compound & symmetry & method & cell volume per atom [A^3/atom] & experiment \\
\hline
ordered InGe1.5Si0.5S & P3m1, #156 & r2SCAN+rVV10 & 24.1 & - \\
vanadia (V2O5) & P4/n, #85 & HSE & 14.0 & V2O5 (Pmmn): volume = 12.65 Å³/atom (diffraction) \\
LiMgAlF6 & P42nm, #102 & r²SCAN & 10.0 & - \\
YCu3Sc2S6 & R3, #146 & r²SCAN & 18.8 & - \\
CdSb2Br2 & R-3m, #166 & r2SCAN+D4 & 32.9 & - \\
ordered Mg0.2Zn0.8Te & I-4, #82 & HSEsol & 28.9 & - \\
SrRuO3 & C2/c & r²SCAN & 12.5 & SrRuO3 (Pnma): volume = 12.08 Å³/atom (diffraction) \\
Sc2Co & I4/mcm & r²SCAN & 18.7 & volume = 19.04 Å³/atom (diffraction) \\
InAlO3 & Pnma, #62 & r²SCAN & 9.8 & - \\
Y5Mo2O12 & C2, #5 & r2SCAN+U & 13.2 & Y5Mo2O12 (C2/m): volume = 13.10 Å³/atom (diffraction) \\
Si7S4 & I-42m, #121 & r²SCAN & 23.2 & - \\
Al2GeO5 & C2/c, #15 & r²SCAN & 9.0 & - \\
rhombohedral aluminium carbide & R-3m, #166 & HSE & 11.4 & volume = 11.42 Å³/atom (diffraction) \\
CdIn6Sb4Se4 & F-43m, #216 & r2SCAN+rVV10 & 33.5 & - \\
Sr2Mg2Ge3 & Cmcm, #63 & r²SCAN & 24.3 & - \\
HgGa2SiAs4 & I-42m, #121 & r²SCAN & 23.4 & - \\
Lu3Pd8Sb4 & Fm-3m, #225 & r²SCAN & 18.6 & - \\
V2MoRe & Fm-3m, #225 & r²SCAN & 14.0 & - \\
TiTa4Fe6Sb5 & R3m & r²SCAN & 16.4 & - \\
TlBaAsO4 & Pnma, #62 & r²SCAN & 17.4 & - \\
K2NaInP2 & Ibam & r2SCAN+rVV10 & 26.8 & volume = 27.34 Å³/atom (diffraction) \\
aluminium oxide (Al2O3) & Cmc21, #36 & r²SCAN & 13.1 & Al2O3 (R-3c): volume = 8.50 Å³/atom (diffraction) \\
TiW3O8 & P3m1 & r2SCAN+U & 10.9 & - \\
Be2GeS4 & I-42m, #121 & r²SCAN & 17.6 & - \\